Simulation summary

1. ordered Zr$_{0.25}$Ti$_{1.75}$N (space group Amm2, orthorhombic): PBE mean density of states in a window of roughly ±0.4 eV centred on E$_F$ 0.534 states/eV per atom
2. CaPbS$_2$ (space group R$\bar{3}$m, rhombohedral), (11$\bar{2}$0)-oriented surface, film 4.1 angstroms in thickness: HSE06@PBE calculated minimum direct band gap 3.387 eV
3. BN (space group P-6m2), sheet, 2 layers: HSE06@PBE calculated minimum direct band gap 5.953 eV [observed: BN (hexagonal layered, P63/mmc): smallest direct gap = 6.36 eV (film, 300 K, photocurrent excitation spectroscopy)]
4. Cd2SSe (space group Cm), neutral S vacancy (site 1 of 3), 36-atom cell, from the pure elements: SCAN (remark: doubtful: it includes the strain energy of another functional's geometry) ΔE$_f$ 3.0 eV
5. TiMo2CrB4 (space group Amm2), neutral N interstitial, 24-atom cell, from the pure elements: r2SCAN (remark: doubtful) ΔE$_f$ 2.0 eV
6. SnMoSe$_4$ (space group P$\bar{6}$m2, hexagonal), substitutional arsenic on the selenium site (AsSe) (next to 3 Mo), substituted fraction x = 1/16: PBE+D3(BJ) substitution energy E$_{sub}$ 0.9 eV
7. Sn$_2$CGe (space group R3m, rhombohedral), (11$\bar{2}$0)-oriented surface, film 5.9 angstroms in thickness: PBEsol mean nearest-neighbor separation 2.188 angstrom, height difference between the highest and lowest nuclei in the film 5.035 angstrom, shortest interatomic distance 1.432 angstrom
8. hP12-WB2 (space group P63/mmc), Ta substituting for W, 25% Ta: PBE (remark: doubtful: the average over energy may be far from the value at the Fermi level itself, and can even change the other way) mean density of states in a window of roughly ±0.4 eV centred on E$_F$ 0.271 states/eV per atom
9. wurtzite cadmium(II) selenide (space group P6$_3$mc, hexagonal), (11$\bar{2}$0)-oriented surface, film 10.8 angstroms in thickness: PBEsol valence band maximum below the vacuum level 5.8 eV [observed: CdSe (P63mc): ionisation energy = 6.62 eV (photoemission)]
10. CaBi$_2$ (space group Cmcm, orthorhombic), (001)-oriented surface, film 4.5 angstroms in thickness: PBEsol work function 3.8 eV
11. rocksalt zirconium(III) nitride (space group Fm$\bar{3}$m, cubic), (001)-oriented surface, film 4.6 angstroms in thickness: LDA work function 2.3 eV [observed: ZrN (Fm-3m): work function = 3.9 eV]
12. Ni$_2$ZnCu (space group Fm$\bar{3}$m, cubic): WC calculated band gap 0.0 eV
13. SSeSn₃Te (space group #156): HSE06 calculated largest gap near E$_F$ 0.392 eV, calculated ε(lowest unoccupied) − ε(highest occupied) 0.392 eV
14. CoAl5 (space group P2/m), (001) surface, 6.5 Å film: r2SCAN mean density of states in a window of roughly ±0.2 eV centred on E$_F$ 0.568 states/eV per atom
15. titanium monosilicide (space group Cmmm, orthorhombic), neutral silicon-on-titanium antisite defect (SiTi), 32-atom host supercell: PBE mean density of states in a window of roughly ±0.4 eV centred on E$_F$ 0.624 states/eV per atom
16. Ge$_2$SiN$_4$ (space group I$\bar{4}$2d, tetragonal), neutral nitrogen vacancy (VN), 28-atom host supercell: PBEsol (remark: doubtful) cell spin magnetic moment 0.481 μB, largest local magnetic moment (spin contribution) 0.037 μB